First-principles data

According to r²SCAN+rVV10, L10 HgPt has a lattice constant a of 2.985 Å and a c-axis length of 3.886 Å. As measured, it has a = 2.971, c = 3.825 Å (diffraction). According to DFT-PBE, pyrochlore Y2Ti2O7 (Fd-3m) has an elastic stiffness c33 of 332 GPa, an elastic stiffness c44 of 92.7 GPa and an elastic stiffness c66 of 92.7 GPa. As measured, it has a C44 of 97.2 GPa (at room temperature, by resonant ultrasound spectroscopy, on a single crystal). At the MACE-MPA-0 (a learned potential that was trained on PBE), at its own relaxed structure and not DFT's level, L12 Pt<sub>3</sub>Er shows an atomic volume of 18 Å^3/atom. In experiments on Pt3Er (Pm-3m), the volume is 16.63 Å³/atom (diffraction). At the MS2 level, orthorhombic ZnBi<sub>2</sub>B<sub>2</sub>O<sub>7</sub> (#32) shows an incompressibility of 105 GPa. At the B3LYP level, zinc-blende AgI shows a calculated band-gap energy of 2.8 eV. In the lab, it shows a band gap of 2.8 eV (zincblende). According to DFT-PBE, orthorhombic BaH<sub>2</sub> has an E<sub>f</sub> of -0.5 eV atom⁻¹. In experiments on it, the formation enthalpy is -40.9 kcal/mol (298 K). At the r²SCAN+rVV10 level, 2D layered perovskite Cs<sub>3</sub>Sb<sub>2</sub>I<sub>9</sub> shows a lattice constant a of 8.390 Å and a c-axis length of 10.364 Å. Measurements on it find a = 8.435, c = 10.39 Å (diffraction). According to DFT-HSE06, tetragonal Al<sub>14</sub>Ca<sub>12</sub>O<sub>33</sub> (#82) (r2SCAN-optimized structure) has a calculated band-gap energy of 3.2 eV. In experiments on Al14Ca12O33 (I-43d), the band gap is 6.5 eV (undoped insulator, to cage conduction band). At the DFT-HSE06 level, orthorhombic ScSI (#59) shows a lattice constant b of 5.066 Å and a c-axis length of 9.919 Å. According to BLYP, rock-salt MgS (Fm-3m) has a static ε<sub>r</sub> of 21. When it is measured, the static permittivity is 11 (rock salt). According to optB88-vdW, K3Nb2AsSe11 (Cc) has an atomic volume of 28 Å^3/atom. Experiment gives it a volume of 27.76 Å³/atom (diffraction). According to rVV10, klockmannite CuSe (P63/mmc) has a calculated band-gap energy of 0.0 eV. According to RPA, orthorhombic IrS<sub>2</sub> (#62) (r2SCAN-optimized structure) has an E<sub>f</sub> of -0.5 eV atom⁻¹. As measured, IrS2 (Pnma) has a formation enthalpy of -133.1 kJ/mol, or -0.4598 eV/atom (orthorhombic, 298 K). At the HSEsol level, Nb<sub>2</sub>CAs MAX phase (#194) shows an E<sub>f</sub> of -0.9 eV atom⁻¹. At the r²SCAN+rVV10 with independent particles and HSE06's gap level, bismuthinite (Bi<sub>2</sub>S<sub>3</sub>) (#62) (using the r2SCAN-rVV10 relaxed structure) (remark: at long wavelengths) shows a refraction index of 3.43 and a birefringence Δn of 0.284. At the r²SCAN0 level, trigonal Mn<sub>2</sub>SrAs<sub>2</sub> (#164) shows a calculated minimum direct band gap of 2.73 eV. According to BLYP, Yb-211 (CuYb<sub>2</sub>BaO<sub>5</sub>) has a lattice constant a of 12.271 Å, a lattice constant b of 5.700 Å and a c-axis length of 7.412 Å. In the lab, CuYb2BaO5 (Pnma) shows a = 12.065, b = 5.615, c = 7.057 Å (diffraction, on the paper's own axes). At the revPBE+D3 level, monoclinic BiTl<sub>2</sub>P<sub>2</sub>S<sub>7</sub> (#15) (remark: D3 may have made this false; it relaxed far from the starting structure) shows an E<sub>f</sub> of -0.5 eV atom⁻¹. According to r²SCAN+rVV10, BaSrTi2O6 (Fm-3m) has an E<sub>f</sub> of -3.5 eV atom⁻¹. According to DFT-PBE, famatinite-type Cu<sub>3</sub>SbSe<sub>4</sub> has an elastic stiffness c33 of 74.8 GPa, an elastic stiffness c44 of 27.9 GPa and an elastic stiffness c66 of 25.8 GPa. At the r²SCANh level, CsTbCdSe3 (Cmcm) shows an E<sub>f</sub> of -1.7 eV atom⁻¹. According to DFT (LDA), red bronze Mo<sub>3</sub>KO<sub>9</sub> has an E<sub>f</sub> of -2.3 eV atom⁻¹. At the r²SCAN+D4 level, hexagonal In<sub>2</sub>BP<sub>3</sub>O<sub>12</sub> (#176) shows an E<sub>f</sub> of -2.3 eV atom⁻¹. According to SCAN, foordite Nb<sub>2</sub>SnO<sub>6</sub> has a lattice constant a of 17.136 Å, a lattice constant b of 4.885 Å, a c-axis length of 5.583 Å and an angle between the a and c axes of 91.36 deg. In experiments on Nb2SnO6 (C2/c), a = 17.12 Å (film, 20 nm, X-ray diffraction, on the paper's own axes).